RbSeO2F in P212121
functional: HSE
calculated minimum direct band gap: 5.17 eV

SbPoI in R3m
functional: HSE06+D3
calculated minimum direct band gap: 0.45 eV
density: 7.23 g/cm^3

Li2CN2 in I4/mmm
functional: HSE
calculated minimum direct band gap: 4.98 eV

Tl3NbTe4 in I-43m
functional: HSE
calculated minimum direct band gap: 1.82 eV

CaY2Te2Br4 in C2/m
functional: HSE
calculated minimum direct band gap: 2.66 eV

Te4S in P3221
functional: r²SCAN
calculated minimum direct band gap: 1.00 eV

BeNH in P4/nmm
functional: HSE
calculated minimum direct band gap: 4.66 eV

Mn3As2 in Pn-3m
functional: HSE
calculated minimum direct band gap: 1.82 eV

Ga2Te5(NH2)2 in P1
functional: HSE06+D3
calculated minimum direct band gap: 1.79 eV
density: 5.14 g/cm^3
signed distance to the hull of all other phases (positive above): 30 meV per atom

Nb2O2IBr3 in P1
functional: HSE
calculated minimum direct band gap: 1.92 eV

KHTeO3 in P1
functional: r²SCAN+rVV10
calculated minimum direct band gap: 3.43 eV

GeI3F in R3m
functional: HSE
calculated minimum direct band gap: 2.83 eV

Li2ZnAl2O5 in P21
functional: GGA-PBEsol
calculated minimum direct band gap: 3.55 eV

Li2SiS3 in Cmc21
functional: HSE
calculated minimum direct band gap: 4.35 eV

KIF6 in R-3m
functional: vdW-DF3-opt2
calculated minimum direct band gap: 3.91 eV

BaZr2SnO6 in R3m
functional: HSE
calculated minimum direct band gap: 4.22 eV

hexagonal LaBr3
functional: r²SCAN+rVV10
calculated minimum direct band gap: 3.61 eV
measured: band gap 5.3 eV

rhombohedral Bi2Te3 in R-3m
functional: HSE
calculated minimum direct band gap: 0.75 eV
measured: smallest direct gap 0.18 eV

LiAlF4 in Cmc21
functional: HSE
calculated minimum direct band gap: 9.72 eV

WS4 in C2
functional: HSE
calculated minimum direct band gap: 1.87 eV

NaBi(IO3)4 in Cc
functional: HSE
calculated minimum direct band gap: 4.50 eV

rock-salt RbCl in Fm-3m
functional: HSE
calculated minimum direct band gap: 6.35 eV
measured: band gap 8.2 eV (NaCl type)

BiSbI2 in C2/m
functional: HSE
calculated minimum direct band gap: 1.28 eV

Cd2PtTe2Br4 in P-3m1
functional: HSE
calculated minimum direct band gap: 1.28 eV

Sr3(BO3)2 in R-3c
functional: r²SCAN+rVV10
calculated minimum direct band gap: 5.23 eV

Li3AuSe2 in R-3c
functional: HSE
calculated minimum direct band gap: 3.23 eV

PbV2O6 in P-3
functional: HSE
calculated minimum direct band gap: 3.33 eV
measured: PbV2O6 (Pnma): band gap 2.6 eV

ThOTe in P4/nmm
functional: HSE
calculated minimum direct band gap: 0.81 eV
measured: optical gap 1.45 eV (at an unstated temperature, by optical absorption, on a single crystal)

K3NbWO7 in Pnnm
functional: HSE
calculated minimum direct band gap: 3.19 eV

CsNb2HO5 in I41md
functional: HSE
calculated minimum direct band gap: 4.07 eV

Si7AsH7 in P1
functional: HSE
calculated minimum direct band gap: 2.71 eV

K4OBr2 in I4/mmm
functional: HSE
calculated minimum direct band gap: 2.19 eV